First-principles data

Within DFT-PBEsol, sphalerite-type CdTe is found to have a calculated lowest direct band-gap energy E_dir of 0.755 eV. When CdTe (F-43m) is measured, the band gap is 1.5 eV (sphalerite, at Γ). Within DFT (LDA), BaAl₂ZrO₆ in #155 is found to have a mean atomic volume of 10.6 Å³/atom. HfTiC2 in Cmmm was studied in DFT-PBEsol, where its mean atomic volume equals 11.6 Å³/atom. Within PET-OMAD-S+D3(BJ) (machine-learned potential), SrPbPI in #25 is found to have a formation energy per atom of -0.64 eV per atom. Within PET-MAD-S 1.6 (machine-learned potential), W2CrMoO12 in Imm2 (at 16 GPa) is found to have a mean atomic volume of 12.3 Å³/atom. Hg₂O in #224 was studied in DFT-PBE, where its mean atomic volume equals 24.6 Å³/atom. MnFeCo₂Ni₄ in #25 (-2% uniaxial strain along [100]) was studied in DFT-PBE, where its calculated energy gap equals 0.00 eV. A sheet of MoS2 was studied in DFT (LDA), where its calculated energy gap equals 1.81 eV. Within AM05, B1 AlN is found to have a bulk modulus of 263 GPa. In the lab, it shows a bulk modulus of 295 GPa (powder, diamond anvil cell equation of state). Within DFT-r2SCAN, spinel CoRh₂O₄ (+2% biaxial strain in the (001) plane) (remark: doubtful) is found to have a harmonic mean of the directional hole effective masses of 1.262 m_e and an E_strained − E_unstrained of 6.288 meV atom⁻¹. Within vdW-DF-cx, ordered WS₁.₂₅Se₀.₇₅ in #156 (-1.5% biaxial strain in the (0001) plane, other dimensions held) is found to have an electron band mass of 0.47 m_e. CuPt-ordered In₀.₅Ga₀.₅As (+1.2% biaxial strain in the (0001) plane) was studied in DFT-PBEsol, where its relative change in the (0001) interplanar spacing equals -0.652 %. Pd₃CuSn₄ in #164 was studied in DFT-r2SCAN (remark: without LO-TO splitting), where its maximum zone-center phonon frequency (no LO-TO splitting) equals 205 cm^-1. Within PET-OMAD-S (machine-learned potential), ordered InGa₀.₅Al₀.₅S₃ in #187 is found to have a lowest q = 0 optical phonon frequency ν_opt (minus sign if imaginary) of -130.7 cm^-1. NbW2ReS8 in Pmm2 was studied in r²SCAN+D3(BJ), where its DOS near E_F (about ±0.4 eV) equals 0.333 states/eV per atom. Within Stillinger-Weber (force field), Hg4Zn4S3Te5 in P3m1 is found to have a lowest q = 0 optical phonon frequency ν_opt (minus sign if imaginary) of 18.36 cm^-1. TaMo₃S₇Te in #8 (-1% biaxial strain in the (100) plane) was studied in vdW-DF-cx, where its E_strained − E_unstrained equals 2.880 meV atom⁻¹ and its mean biaxial stress (tension positive) equals -2.421 GPa. PdSb₂ in #15 (-3.6% biaxial strain in the (001) plane, other dimensions held) was studied in DFT-PBE, where its E_strained − E_unstrained equals 34.78 meV atom⁻¹ and its mean biaxial stress (tension positive) equals -6.257 GPa. CsNiCl₃ in #194 (+1.2% uniaxial strain along [0001]) was studied in DFT-r2SCAN, where its magnetic moment equals 0.40 μB per atom. CoCuAl₂ in #67 (+1.5% biaxial strain in the (001) plane) was studied in DFT-PBEsol, where its DOS near E_F (about ±0.2 eV) equals 0.123 states/eV per atom, its E_strained − E_unstrained equals 6.483 meV atom⁻¹ and its mean biaxial stress (tension positive) equals 5.293 GPa. Within DFT-PBEsol, δ-TaN in #225 (remark: doubtful) is found to have a formation energy per atom of -1.05 eV per atom. Experimentally, TaN (phase not stated) has a formation enthalpy of -252.3 kJ/mol, or -1.307 eV/atom (298 K). ordered TaW₁.₅Mo₀.₅N₃ in #156 (+2% biaxial strain in the (11-20) plane) was studied in PET-OMat-S (machine-learned potential), where its E_strained − E_unstrained equals 9.984 meV atom⁻¹ and its mean biaxial stress (tension positive) equals 6.853 GPa. Within DFT-PBEsol, K₂HgAs in #194 is found to have a mean atomic volume of 30.8 Å³/atom. Within optB88-vdW, Sr2HfZrO6 in Pmm2 (remark: doubtful) is found to have a harmonic mean of the directional hole effective masses of 1.259 m_e.